In the lab, HfSe2 (P-3m1) shows a band gap of 1.1 eV. r2SCANh predicts that orthorhombic HfSe2 in Pnma has a calculated band gap of 0.98 eV.

rVV10 gives rhombohedral H2O2U in R-3m an electron effective mass of 3.29 m_e.

rev-vdW-DF2 predicts that trigonal ordered MoSe0.25Te1.75 in P3m1 has a volume of 24.7 Å³/atom.

PET-OMat-S (machine-learned potential) predicts that rhombohedral Co2Cu5 in R-3m (remark: without LO-TO splitting) has a highest zone-center phonon of 294 cm-1.

r²SCAN gives tetragonal Ge3Ni6SiW2 in I4mm (on the lattice of W2Ru6SiGe3) a density of states within about 0.4 eV of the Fermi level of 0.606 states/eV per atom.

When unstrained O4Pb3 (P42/mbc) is measured, the volume is 18.20 Å³/atom (293 K, diffraction). PBEsol gives tetragonal O4Pb3 in P42/mbc (-1% biaxial strain in the (100) plane) a volume of 18.5 Å³/atom.

PBEsol gives orthorhombic ordered Ta0.5Nb0.5N in Pmm2 (Pmm2 order with 33% unlike pairs) a volume of 11.2 Å³/atom.

WC gives rhombohedral As2B7N3Sb2 in R3m a density of states within about 0.4 eV of the Fermi level of 0.106 states/eV per atom.

LDA predicts that an ultrathin sheet of SeSn (+1.5% biaxial strain in its plane) (remark: without LO-TO splitting) has a highest zone-center phonon of 205 cm-1.

PBEsol gives Ga4Al3N4As3 in R3m a density of states within about 0.4 eV of the Fermi level of 0.146 states/eV per atom.

r2SCAN+D3(BJ) predicts that orthorhombic Al2CuIr in Cmme (-2.4% uniaxial strain along [010]) has a density of states within about 0.2 eV of the Fermi level of 0.079 states/eV per atom, an energy relative to the unstrained cell of 7.782 meV/atom and a uniaxial stress, positive in tension of -7.973 GPa.

HSE06 predicts that rhombohedral NaS2Sc in R-3m (+3% uniaxial strain along [11-20], other dimensions held) has a calculated smallest direct gap of 3.516 eV.